{"compound": "ordered Mg0.5Cd0.5S", "space_group": "P-4m2, tetragonal", "system": "V_S^{×} defect, 32-atom cell", "method": "RS-DDH", "theoretical widest gap near the Fermi level [eV]": 3.357, "theoretical gap between filled and empty levels [eV]": 3.357}
{"compound": "ScGa2Al3N6", "space_group": "P3m1, trigonal", "system": "V_N^{×} defect (site 2 of 6), 36-atom cell", "method": "HSE06", "theoretical widest gap near the Fermi level [eV]": 1.420, "theoretical gap between filled and empty levels [eV]": 1.028, "net spin moment of the cell [μB]": 1, "largest spin moment on one atom [μB]": 0.090}
{"compound": "weberite (Na2MgAlF7)", "system": "Cl_F defect (next to 1 Al), 1 in 28", "method": "PBEsol", "theoretical widest gap near the Fermi level [eV]": 5.739, "theoretical gap between filled and empty levels [eV]": 5.739}
{"compound": "In7GaSe6S2", "space_group": "P3m1, trigonal", "system": "Ga_In^{×} defect (site 7 of 7), 48-atom cell", "method": "N12", "theoretical widest gap near the Fermi level [eV]": 0.471, "theoretical gap between filled and empty levels [eV]": 0.471}
{"compound": "Mg3Cd2Zn3O8", "space_group": "P3m1, trigonal", "system": "Zn_Cd^{×} defect (site 1 of 2), 64-atom cell", "method": "HSE06", "theoretical widest gap near the Fermi level [eV]": 2.219, "theoretical gap between filled and empty levels [eV]": 2.219}
{"compound": "Na2Ti6O13", "space_group": "C2/m, monoclinic", "system": "Pb_Na defect, 1 in 4", "method": "AM05", "theoretical widest gap near the Fermi level [eV]": 2.802, "theoretical gap between filled and empty levels [eV]": 0.000, "measured": "undoped Na2Ti6O13 (C2/m): band gap = 3.5 eV (powder)"}
{"compound": "RbNaTa2O6", "space_group": "P4/mmm", "method": "LDA", "theoretical widest gap near the Fermi level [eV]": 2.053, "theoretical gap between filled and empty levels [eV]": 2.053}
{"compound": "AcOBr", "space_group": "P4/nmm, tetragonal", "method": "DD-r2SCANH", "theoretical widest gap near the Fermi level [eV]": 6.483, "theoretical gap between filled and empty levels [eV]": 6.483}
{"compound": "K3NaP2O6F2", "space_group": "P-3m1, trigonal", "method": "DD-RSH-CAM", "theoretical widest gap near the Fermi level [eV]": 9.907, "theoretical gap between filled and empty levels [eV]": 9.907}
{"compound": "ScTl2BiS4", "space_group": "P2/m", "system": "Se substituting for S (6-fold site), 1 in 16", "method": "LAK", "theoretical widest gap near the Fermi level [eV]": 1.257, "theoretical gap between filled and empty levels [eV]": 1.257}
{"compound": "Zn2Sn2P3Sb", "space_group": "C2, monoclinic", "system": "Bi_Sb defect, 1 in 4", "method": "r2SCAN", "theoretical widest gap near the Fermi level [eV]": 0.580, "theoretical gap between filled and empty levels [eV]": 0.580}
{"compound": "CoAsO4", "space_group": "Imma, orthorhombic", "system": "Sn_As defect, 1 in 4", "method": "HSE06", "theoretical widest gap near the Fermi level [eV]": 2.908, "theoretical gap between filled and empty levels [eV]": 0.000, "net spin moment of the cell [μB]": 1, "largest spin moment on one atom [μB]": 0.132}
{"compound": "Sc2MnS4", "space_group": "I4_1/amd, tetragonal", "method": "HSE06", "remark": "not the ground state", "theoretical widest gap near the Fermi level [eV]": 1.683, "theoretical gap between filled and empty levels [eV]": 1.683, "largest spin moment on one atom [μB]": 4.380, "measured": "Sc2MnS4 (cubic spinel, Fd-3m): ordered moment = 5.27 μB (single crystal, for Mn, 1.38 K, single-crystal neutron diffraction refinement)"}
{"compound": "La2ScAlO6", "space_group": "R3, rhombohedral", "method": "DSH", "theoretical widest gap near the Fermi level [eV]": 6.784, "theoretical gap between filled and empty levels [eV]": 6.784}
{"compound": "Mg2Zn4S3Se3", "space_group": "Cm, monoclinic", "method": "LDA", "theoretical widest gap near the Fermi level [eV]": 1.479, "theoretical gap between filled and empty levels [eV]": 1.479}
{"compound": "CdSnZnO3", "space_group": "P2_1/m, monoclinic", "system": "Cd_Sn^{×} defect, 24-atom cell", "method": "HISS", "theoretical widest gap near the Fermi level [eV]": 2.129, "theoretical gap between filled and empty levels [eV]": 2.129}
{"compound": "In6Ga2TeSe7", "system": "Hg_In defect (site 3 of 6) in a sheet, 1 in 12", "method": "BLYP", "theoretical widest gap near the Fermi level [eV]": 1.000, "theoretical gap between filled and empty levels [eV]": 0.046}
{"compound": "Tl2ZnSnSe4", "space_group": "I-42m, tetragonal", "system": "Bi_Zn defect, 1 in 4", "method": "vdW-DF-cx", "theoretical widest gap near the Fermi level [eV]": 0.670, "theoretical gap between filled and empty levels [eV]": 0.000}
{"compound": "CaV2O5", "space_group": "P2_1/m, monoclinic", "system": "Hf_Ca defect, 1 in 4", "method": "r2SCAN+D3(BJ)", "remark": "doubtful: the result may have an error that comes from the set-up or the analysis", "theoretical widest gap near the Fermi level [eV]": 0.335}
{"compound": "Sn3Ge4Se2Te5", "space_group": "Cm, monoclinic", "system": "V_Ge^{×} defect (site 1 of 4), 42-atom cell", "method": "HSE06", "theoretical widest gap near the Fermi level [eV]": 0.573, "theoretical gap between filled and empty levels [eV]": 0.000}
{"compound": "FrYO2", "space_group": "P6_3/mmc, hexagonal", "system": "N_O defect, 1 in 16", "method": "HSE06", "remark": "doubtful", "theoretical widest gap near the Fermi level [eV]": 1.958}
{"compound": "ilmenite ZnSnO3", "system": "P_Zn defect, 25% P", "method": "PBEsol+D3", "theoretical widest gap near the Fermi level [eV]": 0.507, "theoretical gap between filled and empty levels [eV]": 0.000, "measured": "undoped ZnSnO3 (R-3): band gap = 3.7 eV (powder, optical absorption)"}
{"compound": "cubic AlF3", "system": "Ga_Al defect, 1 in 16", "method": "HSE06", "theoretical widest gap near the Fermi level [eV]": 9.696, "theoretical gap between filled and empty levels [eV]": 9.696, "measured": "undoped AlF3 (R-3c): band gap = 11.0 eV (approximate value)"}
{"compound": "Na2ScO6I", "space_group": "R-3", "method": "r2SCAN+D3(BJ)+SOC", "theoretical widest gap near the Fermi level [eV]": 3.159, "theoretical gap between filled and empty levels [eV]": 3.159}
{"compound": "RbLaTl2I6", "space_group": "R3", "system": "Cd substituting for Tl (site 1 of 2), 1 in 6", "method": "DD-RSH-CAM", "theoretical widest gap near the Fermi level [eV]": 1.767, "theoretical gap between filled and empty levels [eV]": 1.570, "net spin moment of the cell [μB]": 1, "largest spin moment on one atom [μB]": 0.481}
{"compound": "Pb3S2Te", "space_group": "P-1, triclinic", "system": "V_Pb^{×} defect (next to 5 S and 1 Te), 24-atom cell", "method": "PBEsol", "theoretical widest gap near the Fermi level [eV]": 0.578, "theoretical gap between filled and empty levels [eV]": 0.000}
{"compound": "Cd2Hg2SeTe3", "space_group": "P-4m2", "system": "Al substituting for Hg, 25% Al", "method": "HSE06", "theoretical widest gap near the Fermi level [eV]": 0.635, "theoretical gap between filled and empty levels [eV]": 0.000}
{"compound": "ordered GeS1.5Se0.5", "space_group": "Cm, monoclinic", "system": "I_Se defect, 1 in 6", "method": "HSE06+D3(BJ)", "theoretical widest gap near the Fermi level [eV]": 1.673, "theoretical gap between filled and empty levels [eV]": 0.585, "net spin moment of the cell [μB]": 1, "largest spin moment on one atom [μB]": 0.128}
{"compound": "K2TiS3", "space_group": "C2/c, monoclinic", "system": "Bi_Ti defect, 1 in 4", "method": "revPBE0", "remark": "doubtful: a missing or small moment may come from starting with too little spin, or none", "theoretical widest gap near the Fermi level [eV]": 1.734, "theoretical gap between filled and empty levels [eV]": 0.000, "net spin moment of the cell [μB]": 0.000, "largest spin moment on one atom [μB]": 0.000}
{"compound": "ScIn3GaN5", "space_group": "R3m, rhombohedral", "method": "HSE06", "theoretical widest gap near the Fermi level [eV]": 1.454, "theoretical gap between filled and empty levels [eV]": 1.454}
{"compound": "SrMnCr2O8", "space_group": "P-3, trigonal", "system": "W_Cr defect, 1 in 6", "method": "AM05", "remark": "not the ground state; doubtful", "theoretical widest gap near the Fermi level [eV]": 0.828}
{"compound": "Bi3InSe6", "space_group": "Cmc2_1, orthorhombic", "method": "HSE06", "theoretical widest gap near the Fermi level [eV]": 1.464, "theoretical gap between filled and empty levels [eV]": 1.464, "measured": "Bi1.5In0.5Se3 (alloy, R-3m): band gap = 0.6 eV (film, optical)"}